First-principles data

Compound; Symmetry; Functional; Calculated energy band gap [eV]; lab value
scheelite-type silver perrhenate; -; r²SCANh; 3.4; -
LiNbIrGa; F-43m; hybrid DFT (HSE06); 1.0; -
Na2Se; I41/acd; r²SCAN+rVV10; 2.5; -
CaPt5; P6/mmm; DFT (r2SCAN); 0.0; -
cubic thallium(I) orthovanadate; P213; hybrid DFT (HSE06); 3.6; -
Sr2TiReO6; P4/nbm; DFT (r2SCAN); 0.1; -
cubic iron dioxide; Pa-3; r²SCAN+U; 0.6; -
chalcopyrite copper aluminum sulfide; -; DD-r²SCANH with spin-orbit coupling; 3.5; band gap = 3.49 eV (chalcopyrite, 300 K, direct, electroreflectance)
tetragonal potassium diiodoaurate; I4/mcm; hybrid DFT (HSE06); 3.7; -
orthorhombic KLi2P; Pmmn; LAK; 1.8; -
trigonal GeSi2H; P-3m1; hybrid DFT (HSE06); 1.2; -
rhombohedral Hg2NiWO6; R3; DFT (r2SCAN); 0.7; -
tetragonal Ta2IrB2; P4/mbm; DFT (PBE); 0.0; -
monoclinic Ba3AgZnP3; P21/m; hybrid DFT (HSE06); 1.1; -
cubic Cs2BaSrCl6; Fm-3m; hybrid DFT (HSE06); 6.1; -
hexagonal vanadium mononitride; P63/mmc; DFT (r2SCAN); 0.0; VN (NaCl type, Fm-3m): band gap = 0 eV (a metal, no gap)
cubic Sc4Hf3Os9; Pm-3m; DFT (r2SCAN); 0.0; -
rocksalt-derived Mg2NbN3; C2/m; DD-r²SCANH with spin-orbit coupling; 1.9; -
BaAg2SiS4; I-42m; hybrid DFT (HSE06); 2.0; band gap = 2.2 eV (tetragonal)
tetragonal BaCaMo2O8; I-4; hybrid DFT (HSE06); 5.3; -
tetragonal LiRu3Si2; I4/mmm; DFT (r2SCAN); 0.0; -
3R-WS2; R3m; hybrid DFT (HSE06); 1.6; optical gap = 2.07 eV (3R)
orthorhombic WSF4; Pca21; r²SCAN+U+rVV10; 3.4; -
tetragonal rubidium lanthanum tantalate; P4/mmm; hybrid DFT (HSE06); 3.9; optical gap = 3.88 eV (roughly, at an unstated temperature, from a Tauc plot, on a powder)
K2LiAlP2; Ibam; HSEsol; 2.6; -
trigonal Si2O3ClF; P3; optB86b-vdW; 5.7; -
rhombohedral barium tellurite; R3m; hybrid DFT (HSE06); 2.9; BaTeO3 (P21/m): optical gap = 3.8 eV (from a Tauc plot for direct transitions, at an unstated temperature, by diffuse reflectance, on a powder)
rhombohedral lithium trifluoroberyllate; R-3c; r²SCAN0; 12.0; -
monoclinic Cu2Cd(CN)4; C2/m; DFT (r2SCAN); 2.4; -
cubic Mg2IrH6; Fm-3m; DFT (r2SCAN); 0.0; -
triclinic Rb4Pb2Hf3O7; P-1; DFT (r2SCAN); 0.6; -
monoclinic Rb3Lu2InO6; C2/m; an optimally tuned hybrid with spin-orbit coupling; 5.2; -